Computed values

When the (111) surface of Co [Fm-3m] (12.2 Å film) is calculated with PW91, the density of states within about 0.2 eV of the Fermi level is 0.970 states/eV per atom, the spin polarisation near the Fermi level is -68.70 % and the largest spin moment on one atom is 1.771 μB.

When the (11-20) surface of Sn2GeSeTe2 [P3m1] (8.7 Å film) is calculated with GGA-PBE, the electron affinity is 3.99 eV.

We ran r²SCAN on the (10-10) face of NZr [P63/mmc] (slab thickness = 11.0 Å) and found that its work function is 4.00 eV. Experiment gives NZr (Fm-3m) a work function of 3.9 eV.

We ran PBE+D3(BJ) on a neutral vacant Hf site (Va_Hf) (site 2 of 2) in Hf2Se3Te3Zr [P3m1] (36-atom supercell) and found that its density of states within about 0.4 eV of the Fermi level is 0.290 states/eV per atom.

We ran PET-OMat-S+D3(BJ) (machine-learned potential) on an In substitutional on Mo (In_Mo) in MoSSe3W [P3m1] (sublattice concentration 1/4) and found that its substitution energy is 4.03 eV.

We ran HSE06 on the (0 1 0) face of Ca2Ge [Pnma] (slab thickness = 7.2 Å) and found that its calculated band gap is 0.37 eV.

We ran r²SCAN on a neutral Zr antisite on the Ti site (Zr_Ti) in N2TiZr [P4/mmm] (referenced to the elemental phases, 32 atoms per supercell, biaxial ε∥ = +1.5% in (001)) (remark: doubtful: it includes the strain energy of another functional's geometry) and found that its formation energy is -0.21 eV.

We ran HSE06@PBE on the (010) surface of In3AlGaP5 [Cm] (6.0 Å film) and found that its calculated band gap is 1.17 eV.

When Cu2S4W [P-42m] is calculated with PBE+D3(BJ), the lattice constant a is 5.379 Å, the lattice constant c is 5.065 Å, the density is 4.976 g/cm³, the mean distance to the nearest neighbour is 2.261 Å and the mean spacing of the layers is 5.065 Å. Experiment gives Cu2S4W (P-42m) a = 5.424, c = 5.234 Å (powder, X-ray diffraction).

We ran PET-OMat-S (machine-learned potential) on CoNi3RuSi10 [Imm2] and found that its bulk modulus is 156 GPa.

When the (1 1 0) face of BrFNa2 [P4/mmm] (slab thickness = 8.4 Å) is calculated with GGA-PBE, the electron affinity is 2.10 eV.

We ran GGA-PBEsol on the (1 1 0) face of fcc Pt (slab thickness = 12.5 Å) and found that its calculated band gap is 0.00 eV. Measurements on bulk Pt (Fm-3m) find a band gap of 0 eV (a metal, no gap).

We ran GGA-PBEsol on a neutral vacant Se site (Va_Se) (next to 2 Al and 1 Ga) in a sheet of Al2GaInSe4 (32-atom supercell) (remark: doubtful) and found that its ionization energy is 5.62 eV.

When a two-dimensional (2D) nanosheet of HfIN [R-3m] (1-layer slab) is calculated with GGA-PBE, the electron affinity is 4.03 eV.

When a neutral S-on-Se antisite (site 5 of 7) in W2Mo2SSe7 [Cm] (24-atom cell, from the pure elements) is calculated with r2SCAN+D3(BJ) (remark: doubtful: it includes the strain energy of another functional's geometry), the formation energy is -0.52 eV.

When a two-dimensional (2D) nanosheet of 2H-S2Sn (3L) is calculated with PBEsol+D3(BJ), the hole mass (harmonic mean over directions) is 1.989 m_e.